Simulation summary

crystal & symmetry & case & theory & remark & result & measured \\
\hline
tetragonal YMn4Sn8 & I4/mmm & - & PBE & - & formation energy 0.1 eV per atom & - \\
YSc$_3$InN$_5$ & Cm & -1.5% biaxial strain in the (010) plane & PET-OMAD-S (machine-learned potential) & - & volume 12 Å³ per atom & - \\
Mg$_2$ZnO$_3$ & Immm & +2% biaxial strain in the (010) plane, other dimensions held & revPBE & - & calculated smallest direct gap 2.874 eV & - \\
Sr$_2$CuTl$_2$O$_6$ & Cmce & -2.4% uniaxial strain along [010] & MACE-MPA-0 (machine-learned potential) & - & energy relative to the unstrained cell 2.469 meV/atom; uniaxial stress, positive in tension -2.177 GPa & - \\
TiO2(B) & C2/m & - & GFN1-xTB (tight binding) & doubtful & hole mass (harmonic mean over directions) 3.020 m_e & TiO2 (anatase, I41/amd): hole mass = 0.8 m_e \\
Li4PCl & R-3m & +1% biaxial strain in the (0001) plane & r2SCAN0 & - & calculated smallest direct gap 2.401 eV & - \\
RuIrNiAl & R3m & - & PBE & - & formation energy -0.1 eV per atom & - \\
Pb$_3$Hg$_3$STe$_5$ & Pmmm & - & SevenNet-0 (machine-learned potential) & - & lowest optical phonon at the zone centre (negative if imaginary) -122.4 cm⁻¹ & - \\
Ti$_4$Al$_2$CN & P-3m1 & - & PBEsol & doubtful: it includes the strain energy of another functional's geometry & formation energy -1.0 eV per atom & - \\
rhombohedral GaF$_3$ & - & - & PET-OMat-S+D3(BJ) (machine-learned potential) & - & bulk modulus 42 GPa & bulk modulus = 28 GPa (powder, angle-dispersive X-ray diffraction up to 10 GPa) \\
MoVP$_2$Br$_2$ & P-6m2 & on the lattice of MoVP2Cl2 & r2SCAN+rVV10 & - & mean distance to the nearest neighbour 2.502 Å; mean distance from the Br site to its 3 nearest neighbours 2.617 Å & - \\
4H-Ge & - & +3.6% shear strain between [1-100] and [11-20] & Tersoff (force field) & without LO-TO splitting & highest zone-center phonon frequency 337 cm⁻¹ & unstrained Ge (diamond type, Fd-3m): highest zone-centre phonon = 301 cm⁻¹ (Raman scattering) \\